Computed values

## Na2BiInS4 (space group P2/m)
HSE06 hybrid DFT results
calculated bandgap energy: 1.89 eV

## tetragonal PtNi₄ (space group I4/m), -3% uniaxial deformation along [110]
PBEsol+DMFT results
calculated bandgap energy: 0.00 eV

## tetragonal copper manganese tin sulfide (space group I4̄), constrained to the Cu₂MgSnS₄ lattice
HSE06 hybrid DFT results
remark: doubtful
calculated bandgap energy: 0.93 eV
observed: unstrained Cu2MnSnS4 (stannite, I-42m): band gap = 1.59 eV (direct)

## hexagonal LiSr₂AgSb₂ (space group P6̄m2)
DFT (PBEsol) results
calculated bandgap energy: 0.30 eV

## tetragonal LaRu₂As₂ (space group I4/mmm)
WC results
calculated bandgap energy: 0.00 eV
observed: band gap = 0 eV (a metal, no gap)

## cubic LiRh₂Al (space group Fm3̄m), constrained to the MnRh₂Al lattice
LAK results
calculated bandgap energy: 0.00 eV

## rhombohedral Li₃NbS₃Te (space group R3m)
HSE06 hybrid DFT results
calculated bandgap energy: 3.08 eV

## monoclinic Sc₂Si₂Se₇ (space group C2/m)
DD-RSH-CAM results
calculated bandgap energy: 1.32 eV